According to r2SCAN, ZrRuCuZn [Pmmm] has a ρ(300 K) of 31 μΩ-cm.

According to r2SCAN, V₃AuCu [I4mm] has a ρ(300 K) of 52 μΩ-cm.

Experiment gives unstrained Au (fcc, Fm-3m) a resistivity of 2.4 μΩ cm (293 K). According to PBEsol, Au [Fm3̄m] (+1.5% uniaxial strain along [001]) (remark: doubtful: the k-mesh, or the interpolation on it, may be too coarse) has a ρ(300 K) of 2 μΩ-cm.

According to r2SCAN, V2MoSi [P42/mmc] has a ρ(300 K) of 66 μΩ-cm.

According to PBEsol, LaRuSn [P4/nmm] has a ρ(300 K) of 97 μΩ-cm.

According to PBEsol, TaNbMo₄ [P3̄m1] has a ρ(300 K) of 5 μΩ-cm.

According to r2SCAN, W₃IrPt₂ [P4/mmm] (remark: doubtful) has a ρ(300 K) of 27 μΩ-cm.

At the r2SCAN level, Ti₄AuSnC₂ [P6̄m2] shows a ρ(300 K) of 49 μΩ-cm.

According to PBEsol, Ba₂HfTaO₆ [Fm3̄m] has a ρ(300 K) of 15 μΩ-cm.

According to PBEsol, CaLaIrCu [P3m1] has a ρ(300 K) of 28 μΩ-cm.

According to PBEsol, ZrHfGa₆ [P4/mmm] has a ρ(300 K) of 12 μΩ-cm.

According to r2SCAN, A15 V₃Co has a ρ(300 K) of 22 μΩ-cm.

At the r2SCAN level, Ba₂ZnSbO₆ [Fm3̄m] (remark: doubtful) shows a ρ(300 K) of 91 μΩ-cm.

According to PBEsol, Y₂GaSi₂ [Immm] has a ρ(300 K) of 24 μΩ-cm.

According to PBEsol, HfAgZn₄ [P4/mmm] has a ρ(300 K) of 15 μΩ-cm.

At the PBEsol level, NbRh2Pt [P4/mmm] shows a ρ(300 K) of 16 μΩ-cm.

According to PBEsol, TiTaCN [R-3m] has a ρ(300 K) of 20 μΩ-cm.

At the r2SCAN level, Ti₃InGa₂ [P4/mmm] shows a ρ(300 K) of 16 μΩ-cm.

At the PBEsol level, LaCo2Ge2 [I4/mmm] shows a ρ(300 K) of 20 μΩ-cm.

According to PBEsol, TaNbPdNi [P4mm] has a ρ(300 K) of 22 μΩ-cm.

At the r2SCAN level, TaWGeSi₃ [P4mm] shows a ρ(300 K) of 15 μΩ-cm.

According to PBEsol, TiAuAl [Immm] has a ρ(300 K) of 38 μΩ-cm.

According to PBEsol, BaScZn₂Ge₂ [P3̄m1] has a ρ(300 K) of 39 μΩ-cm.

At the r2SCAN level, TaWMo₂C₄ [Pmm2] shows a ρ(300 K) of 20 μΩ-cm.

At the r2SCAN level, WNb₂C₃ [Amm2] (on the lattice of WMo2C3) shows a ρ(300 K) of 37 μΩ-cm.

At the PBEsol level, HfScB4 [P6/mmm] shows a ρ(300 K) of 7 μΩ-cm.

In the lab, ScS (Fm-3m) shows a resistivity of 20 μΩ cm (300 K). According to PBEsol, ScS [P-6m2] has a ρ(300 K) of 55 μΩ-cm.

In the lab, PtGa2 (Fm-3m) shows a resistivity of 19.05 μΩ cm (single crystal, 293 K, four-probe). According to r2SCAN, CaF2-type PtGa₂ has a ρ(300 K) of 11 μΩ-cm.

According to r2SCAN, Ru₆GeSi₂ [P6̄] has a ρ(300 K) of 106 μΩ-cm.

According to r2SCAN, W2SiP [P4mm] has a ρ(300 K) of 12 μΩ-cm.

According to r2SCAN, Ru5Cu3 [Amm2] has a ρ(300 K) of 57 μΩ-cm.

At the r2SCAN level, Zr₄InSnN₂ [P6̄m2] shows a ρ(300 K) of 31 μΩ-cm.